Computed values

hybrid DFT (HSE06) run on NiMgAs in F-43m, with the lattice vectors of NiZnAs finished: magnetization M = 0.0 μ_B/atom
DFT (r2SCAN) run on Fe₅Co₂Ni in I4/mmm, under biaxial strain of -1% in the (001) plane finished: magnetization M = 2.4 μ_B/atom
DFT-LDA run on Co2FeSi in Fm-3m finished: magnetization M = 1.2 μ_B/atom; vs lab value: saturation moment per atom = 1.468 μB
DFT (r2SCAN) run on CrPd2Rh in P4/mmm (remark: doubtful) finished: magnetization M = 0.6 μ_B/atom
DFT (PBEsol) run on MnFe₈Ni₃ in Pmmm, at a pressure of 10 GPa finished: magnetization M = 2.0 μ_B/atom
DFT (PBEsol) run on Fe₆NiIrAl₈ in I4/mmm (remark: doubtful) finished: magnetization M = 0.2 μ_B/atom
DFT (r2SCAN) run on LaFeO₃ in Imma, under biaxial strain of +0.8% in the (001) plane finished: magnetization M = 1.0 μ_B/atom; vs lab value: unstrained LaFeO3 (orthorhombic perovskite, Pnma): saturation moment per atom = 0.0088 μB (single crystal, in a saturating field, weak ferromagnetic moment of canted antiferromagnet)
HLE16 run on Mn₂GeBr₆ in P-31m, P-31m ordering, 33% unlike pairs finished: magnetization M = 1.1 μ_B/atom
DFT (PBEsol) run on SrCuF4 in I41/a finished: magnetization M = 0.2 μ_B/atom
HISS run on HfFeIr₂Co₂Ga₂ in P-4m2 finished: magnetization M = 0.8 μ_B/atom
revTPSS run on VZrS2Se2 in P-3m1 finished: magnetization M = 0.2 μ_B/atom
CAM-B3LYP run on Mn2GeCl6 in C2/m, spins up-up-down-down finished: magnetization M = 0.0 μ_B/atom
TM run on VSe in P63/mmc, +2.4% uniaxial strain along [1-100] (remark: not the ground state) finished: magnetization M = 1.4 μ_B/atom
r²SCAN+rVV10 run on Sr₂NiO₃Br in P4/nmm, with the lattice vectors of Sr₂NiO₃Cl finished: magnetization M = 0.1 μ_B/atom
DFT (PBEsol) run on Fe₅In in Cmmm finished: magnetization M = 1.9 μ_B/atom
DFT (PBEsol) run on Mn2Zn2N in P4/mmm (remark: doubtful) finished: magnetization M = 0.8 μ_B/atom